formula, symmetry, method, maximum Pourbaix decomposition energy per Ni atom at pH 14 from 0.6 to 1.5 V [eV]
Ni2FeTaO6, R3, "derived from a Pourbaix diagram (r2SCAN+U, with tabulated energies of ions and oxides)", 0.47
Ni3TeO6, R3, "derived from a Pourbaix diagram (r2SCAN+U, with tabulated energies of ions and oxides)", 0.31